crystal; symmetry; system; theory; remark; result; measured
CuRuNb2; P4/mmm; -; HISS; -; bulk modulus 222 GPa; -
Sr2Ge; Fm-3m; -; r²SCAN; -; bulk modulus 30 GPa; -
Mo4Ta3; R3m; -; r²SCAN; -; "density 13.31 g/cm³; mean distance to the nearest neighbour 2.737 Å; lattice constant a 4.523 Å; lattice constant c 19.57 Å; mean distance from the Ta site to its first shell of neighbours 2.927 Å"; -
N2S3O; Cc; -; DFT-LDA; -; calculated band gap 2.2 eV; -
LuAsS2; Cm; -; DFT-LDA; -; hole mass (harmonic mean over directions) 0.886 m_e; -
GaNi2Ta; Fm-3m; -; MS-B86bl; -; "density of states within about 0.2 eV of the Fermi level 0.518 states/eV per atom; mean Fermi velocity 3.878 10⁵ m/s"; -
Sn2CaSe3; P-3m1; -; HSE03; -; calculated smallest direct gap 0.517 eV; -
Zn4CdSe2Te3; R3m; -; r2SCAN+D4; -; formation energy -0.6 eV/atom; -
Cd5S3Se2; I-4m2; -2% uniaxial strain along [001]; DD-RSH-CAM; -; calculated smallest direct gap 2.211 eV; -
scheelite-type zirconium germanate; -; +3% biaxial strain in the (001) plane; GGA-PBEsol; -; "lowest optical phonon at the zone centre (negative if imaginary) 160.8 cm⁻¹; mean electronic relative permittivity 5.098; long-wavelength refractive index (mean over directions) 2.258; birefringence (extraordinary less ordinary index) -0.079"; -
W2VZr; P4/mmm; -; SevenNet-l3i5 (machine-learned potential); doubtful: it relaxed to a cell whose proportions differ from the given one's by over 8%; volume 18 Å³/atom; -
CdTlAs3O6; R3; -; HSE03; -; volume 20 Å³/atom; -
Hf3CO2; Immm; -2% biaxial strain in the (001) plane; HISS+SOC; -; calculated band gap 0.0 eV; -
InLa2Ge; P4/mmm; -; r2SCAN+D3(BJ); -; volume 28 Å³/atom; -
GeSi7C2; R3m; -1% biaxial strain in the (0001) plane; PET-MAD-S 1.6 (machine-learned potential); -; "energy relative to the unstrained cell 2.115 meV/atom; mean in-plane stress, positive in tension -2.068 GPa"; -
Mg6Ga3Si2Ge; C2; -0.8% biaxial strain in the (001) plane; GGA-PBEsol; -; volume 19 Å³/atom; -
SrLi4As2; R-3m; on the lattice of Li4SrP2; r²SCAN; -; calculated band gap 1.1 eV; -
Sn3GeSe4; Cm; -; r²SCAN; -; calculated smallest direct gap 1.503 eV; -
MgO2; Pa-3; -1% biaxial strain in the (001) plane; HSE; -; calculated smallest direct gap 6.515 eV; MgO2 (Pa-3): optical gap 4.41 eV (nanostructure, UV-Vis absorption)
Ba3GeO; Pm-3m; -; GGA-PBEsol; -; "longitudinal speed of sound in a polycrystal 3.750 km/s; transverse speed of sound in a polycrystal 2.200 km/s; elastic Debye temperature 234.1 K"; -
Pt3Ir; Pmmm; -; r2SCAN+SOC; -; "density of states within about 0.2 eV of the Fermi level 1.436 states/eV per atom; mean Fermi velocity 2.892 10⁵ m/s"; -
MgZrAuAg; F-43m; -; PET-OMAD-S (machine-learned potential); -; "shear modulus (Hill average) 34.43 GPa; Young's modulus (Hill average) 93.32 GPa; elastic constant C11 133.1 GPa; elastic constant C12 94.76 GPa; elastic constant C44 50.96 GPa; Poisson's ratio (Hill average) 0.355"; -
Mg2CaAsP; P-3m1; 2 + 2 superlattice; r²SCAN; -; formation energy -1.1 eV/atom; -
Cd2BeTe3; P3m1; +2.4% biaxial strain in the (0001) plane; r²SCAN; without LO-TO splitting; highest zone-center phonon 473 cm-1; -